DFT results

RPBE gives β-potassium sulfate a lattice constant a of 7.855 Å, a lattice constant b of 6.039 Å and a lattice constant c of 10.633 Å. Measurements on it find a = 5.77 Å (oP28, on the paper's own axes).
HSEsol predicts that half-Heusler GdPdBi has a lattice constant a of 6.651 Å. Experimentally, it has a = 6.68 Å (single crystal, XRD on crystal facets).
PBE0 gives zinc-blende gallium nitride a lattice constant a of 4.497 Å. When GaN (F-43m) is measured, a = 4.5 Å (cubic).
revPBE+D3 gives γ'-Bi₂MoO₆ (remark: D3 may have made this false) a lattice constant a of 17.317 Å, a lattice constant b of 22.598 Å, a lattice constant c of 5.570 Å and a cell angle β of 90.26 degrees.
HSE06 gives rutile MgF2 in P42/mnm a lattice constant a of 4.644 Å and a lattice constant c of 3.052 Å. Experimentally, it has a = 4.621, c = 3.05 Å (sellaite, rutile type, 291 K, X-ray diffraction).
rev-vdW-DF2 predicts that alpha-BaZn2As2 in Pnma has a lattice constant a of 9.986 Å, a lattice constant b of 4.259 Å and a lattice constant c of 10.893 Å. Experiment gives it a = 10.01, b = 4.246, c = 10.91 Å (diffraction, on the paper's own axes).
B3LYP predicts that HfAg in P4/nmm, no. 129 has a lattice constant a of 3.462 Å and a lattice constant c of 6.772 Å.
vdW-DF-cx predicts that orthorhombic LaScO3 in Pnma has a lattice constant a of 5.770 Å, a lattice constant b of 8.051 Å and a lattice constant c of 5.652 Å. Measurements on it find a = 5.794, b = 8.095, c = 5.678 Å (295 K, on the paper's own axes).
revPBE+D3 predicts that C15b ZrNi₅ has a lattice constant a of 6.603 Å. Measurements on it find a = 6.72 Å.
AM05 predicts that NaBa2Cu3S5 in C2/m has a lattice constant a of 16.350 Å, a lattice constant b of 5.481 Å, a lattice constant c of 10.275 Å and a cell angle β of 98.43 degrees.
PBE+D3 predicts that 2-manganese tetraphosphide has a lattice constant a of 5.059 Å, a lattice constant b of 5.765 Å, a lattice constant c of 5.807 Å, a cell angle α of 107.41 degrees, a cell angle β of 115.91 degrees and a cell angle γ of 93.88 degrees. Experimentally, MnP4 (P-1) has a = 5.861, b = 5.104, c = 5.836 Å (diffraction, on the paper's own axes).
revPBE predicts that Rh2Si in Pnma has a lattice constant a of 5.512 Å, a lattice constant b of 3.970 Å and a lattice constant c of 7.448 Å. In the lab, it shows a = 5.41, b = 3.93, c = 7.38 Å (X-ray diffraction, on the paper's own axes).
r2SCAN+rVV10 gives TeI4 in I41/amd a lattice constant a of 16.895 Å and a lattice constant c of 11.790 Å. In experiments on it, a = 16.12, c = 11.2 Å (tetragonal, X-ray diffraction).
rVV10 predicts that K₂Te (potassium telluride) in Fm3̄m, no. 225 has a lattice constant a of 8.144 Å. Experiment gives K2Te (Fm-3m) a = 8.15 Å (fluorite, X-ray diffraction).
BEEF-vdW predicts that CsLu₇S₁₁ in Cmce, no. 64 has a lattice constant a of 15.451 Å, a lattice constant b of 13.492 Å and a lattice constant c of 18.968 Å. In the lab, it shows a = 15.228, b = 13.357, c = 18.777 Å (293 K, diffraction, on the paper's own axes).
r2SCANh predicts that rock-salt BaS in Fm-3m has a lattice constant a of 6.425 Å. When BaS (Fm-3m) is measured, a = 6.37 Å (face-centered cubic).
PBE0 predicts that CeNiC₂ in Amm2, no. 38 has a lattice constant a of 3.875 Å, a lattice constant b of 4.527 Å and a lattice constant c of 6.119 Å. In the lab, it shows a = 3.876, b = 4.548, c = 6.161 Å (orthorhombic CeNiC2 type, 300 K, neutron powder diffraction, on the paper's own axes).
r2SCAN0 predicts that rock-salt hafnium nitride in Fm3̄m, no. 225 has a lattice constant a of 4.512 Å. In the lab, it shows a = 4.51 Å (cubic, combustion-synthesized powder).
optB88-vdW predicts that gamma′-trinickel aluminide in Pm3̄m, no. 221 has a lattice constant a of 3.560 Å. In the lab, it shows a = 3.57 Å (γ').
HSE06 predicts that Ni2ZrSn in Fm-3m has a lattice constant a of 6.254 Å. In experiments on it, a = 6.276 Å (diffraction).
rev-vdW-DF2 predicts that cyanospinel potassium tetracyanomercurate has a lattice constant a of 12.805 Å. As measured, it has a = 12.79 Å (H1_1 (spinel type), diffraction).
HSE06 predicts that m-lithium zirconate has a lattice constant a of 5.402 Å, a lattice constant b of 8.991 Å, a lattice constant c of 5.409 Å and a cell angle β of 112.74 degrees. As measured, it has a = 5.422, b = 9.022, c = 5.419 Å (neutron powder diffraction, on the paper's own axes).
MS2 gives beta-manganese monoboride a lattice constant a of 5.504 Å, a lattice constant b of 2.944 Å and a lattice constant c of 4.069 Å. Experiment gives it a = 5.56, b = 2.977, c = 4.145 Å (diffraction, on the paper's own axes).
revPBE gives Tl₆SI₄ in P4/mnc, no. 128 (remark: it relaxed far from the starting structure) a lattice constant a of 10.168 Å and a lattice constant c of 10.295 Å. Experiment gives it a = 9.176, c = 9.588 Å (293 K, diffraction).